First-principles data

purple plague (AuAl2) (Fm-3m) was studied in PET-OMat-S (machine-learned potential), where its longitudinal speed of sound in a polycrystal equals 3.331 km/s, its transverse speed of sound in a polycrystal equals 0.661 km/s and its elastic Debye temperature equals 85.08 K. In experiments on it, the Debye temperature is 192 K (from 197Au recoil-free fraction, Mössbauer recoil-free fraction).
Within SevenNet-0 (machine-learned potential), cubic ScNbFe₄ (F4̄3m, no. 216) is found to have a longitudinal speed of sound in a polycrystal of 5.663 km/s, a transverse speed of sound in a polycrystal of 2.682 km/s and an elastic Debye temperature of 377.0 K.
cubic NbMo (Pm3̄m, no. 221) was studied in MACE-MPA-0 (machine-learned potential), where its longitudinal speed of sound in a polycrystal equals 6.131 km/s, its transverse speed of sound in a polycrystal equals 2.763 km/s and its elastic Debye temperature equals 361.5 K. As measured, Nb0.5Mo0.5 (alloy, bcc, Im-3m) has a Debye temperature of 380 K (calorimetric).
Within PET-OMat-S (machine-learned potential), cubic HfIr₂ (Fd3̄m, no. 227) is found to have a longitudinal speed of sound in a polycrystal of 4.499 km/s, a transverse speed of sound in a polycrystal of 2.252 km/s and an elastic Debye temperature of 293.2 K.
rock-salt GeSe (Fm-3m) was studied in r2SCAN, where its longitudinal speed of sound in a polycrystal equals 4.779 km/s, its transverse speed of sound in a polycrystal equals 2.959 km/s and its elastic Debye temperature equals 346.5 K.
rock-salt potassium chloride (Fm3̄m, no. 225) was studied in PET-OMat-S (machine-learned potential), where its longitudinal speed of sound in a polycrystal equals 3.990 km/s, its transverse speed of sound in a polycrystal equals 2.223 km/s and its elastic Debye temperature equals 230.8 K. Experiment gives it a longitudinal speed of sound of 3.88 km/s (sylvite, isotropic polycrystal average), a transverse speed of sound of 2.182 km/s (rock salt, 298 K, Hill average from single-crystal elastic constants, ultrasonic pulse) and a Debye temperature of 230 K (approximate).
Within MACE-MPA-0 (machine-learned potential), cubic rubidium hexabromotellurate is found to have a longitudinal speed of sound in a polycrystal of 2.012 km/s, a transverse speed of sound in a polycrystal of 1.085 km/s and an elastic Debye temperature of 106.9 K.
Within GFN1-xTB (tight binding), B3 titanium carbide is found to have a longitudinal speed of sound in a polycrystal of 7.584 km/s, a transverse speed of sound in a polycrystal of 3.159 km/s and an elastic Debye temperature of 465.2 K. In experiments on TiC (Fm-3m), the longitudinal speed of sound is 10.09 km/s (ceramic, 96% dense, pulse-echo ultrasonic), the transverse speed of sound is 6.1 km/s (ceramic, 96% dense, pulse-echo ultrasonic) and the Debye temperature is 845 K (calorimetric, per gram-atom of alloy, low-temperature heat capacity).
cubic barium titanate (BaTiO₃) (Pm3̄m, no. 221) (using the BaSnO₃ cell parameters) was studied in PET-OMat-S (machine-learned potential), where its longitudinal speed of sound in a polycrystal equals 6.000 km/s, its transverse speed of sound in a polycrystal equals 3.709 km/s and its elastic Debye temperature equals 497.1 K. In experiments on unstrained BaTiO3 (P4mm), the longitudinal speed of sound is 5.5 km/s (sample density 5.6 g/cm3) and the transverse speed of sound is 3.03 km/s (293 K, sample density 5.5 g/cm3).
hexagonal Co₂AgCu (P6̄m2, no. 187) was studied in PBEsol, where its longitudinal speed of sound in a polycrystal equals 5.158 km/s, its transverse speed of sound in a polycrystal equals 2.591 km/s and its elastic Debye temperature equals 373.9 K.
Within MACE-MPA-0+D3(BJ) (machine-learned potential), cubic CdZnGa₄O₈ (F4̄3m, no. 216) is found to have a longitudinal speed of sound in a polycrystal of 6.282 km/s, a transverse speed of sound in a polycrystal of 3.112 km/s and an elastic Debye temperature of 465.6 K.
CaSb2O6 (Fm-3m) was studied in SevenNet-0 (machine-learned potential), where its longitudinal speed of sound in a polycrystal equals 7.610 km/s, its transverse speed of sound in a polycrystal equals 4.445 km/s and its elastic Debye temperature equals 614.9 K.
Within PET-OMat-S (machine-learned potential), cubic MgGdIr₄ (F4̄3m, no. 216) is found to have a longitudinal speed of sound in a polycrystal of 4.123 km/s, a transverse speed of sound in a polycrystal of 1.739 km/s and an elastic Debye temperature of 225.3 K.
Within PET-OMAD-S (machine-learned potential), CdPt2 (Fd-3m) is found to have a longitudinal speed of sound in a polycrystal of 3.895 km/s, a transverse speed of sound in a polycrystal of 1.703 km/s and an elastic Debye temperature of 222.0 K.
Within PET-MAD-S 1.6 (machine-learned potential), cubic NaBaF₃ (Pm3̄m, no. 221) is found to have a longitudinal speed of sound in a polycrystal of 4.864 km/s, a transverse speed of sound in a polycrystal of 2.852 km/s and an elastic Debye temperature of 383.1 K.
Within PET-OMat-S (machine-learned potential), cubic Ga₄SbAs₃ (P4̄3m, no. 215) (using the In₄SbAs₃ cell parameters) is found to have a longitudinal speed of sound in a polycrystal of 3.513 km/s, a transverse speed of sound in a polycrystal of 2.459 km/s and an elastic Debye temperature of 252.1 K.
monoclinic Al₄As₃Sb (Cm, no. 8) was studied in LDA, where its longitudinal speed of sound in a polycrystal equals 5.529 km/s, its transverse speed of sound in a polycrystal equals 3.155 km/s and its elastic Debye temperature equals 363.2 K.
cubic Mo₃Ag (Pm3̄m, no. 221) was studied in EAM (force field), where its longitudinal speed of sound in a polycrystal equals 4.811 km/s, its transverse speed of sound in a polycrystal equals 2.252 km/s and its elastic Debye temperature equals 290.6 K.
cubic Sc₃BTl (Pm3̄m, no. 221) was studied in PET-OMAD-S (machine-learned potential), where its longitudinal speed of sound in a polycrystal equals 4.878 km/s, its transverse speed of sound in a polycrystal equals 2.891 km/s and its elastic Debye temperature equals 352.3 K.
cubic Ru₂CoSn (Fm3̄m, no. 225) was studied in MACE-MPA-0 (machine-learned potential), where its longitudinal speed of sound in a polycrystal equals 5.259 km/s, its transverse speed of sound in a polycrystal equals 2.626 km/s and its elastic Debye temperature equals 358.8 K.
cubic hafnium oxide was studied in MACE-MPA-0+D3(BJ) (machine-learned potential), where its longitudinal speed of sound in a polycrystal equals 6.185 km/s, its transverse speed of sound in a polycrystal equals 3.287 km/s and its elastic Debye temperature equals 495.9 K. Measurements on HfO2 (P21/c) find a Debye temperature of 484 K (polycrystal, from elastic constants, from sonic-resonance elastic moduli).
cubic KOs₂S₆ (Fd3̄m, no. 227) was studied in PET-OMat-S (machine-learned potential), where its longitudinal speed of sound in a polycrystal equals 4.424 km/s, its transverse speed of sound in a polycrystal equals 2.433 km/s and its elastic Debye temperature equals 277.3 K.
Within PET-OMat-S (machine-learned potential), cubic Ge₄SeS₃ (Pm3̄m, no. 221) is found to have a longitudinal speed of sound in a polycrystal of 4.653 km/s, a transverse speed of sound in a polycrystal of 2.678 km/s and an elastic Debye temperature of 321.6 K.
MgZn3Se4 (Pm-3m) was studied in PBE, where its longitudinal speed of sound in a polycrystal equals 4.655 km/s, its transverse speed of sound in a polycrystal equals 2.646 km/s and its elastic Debye temperature equals 322.3 K.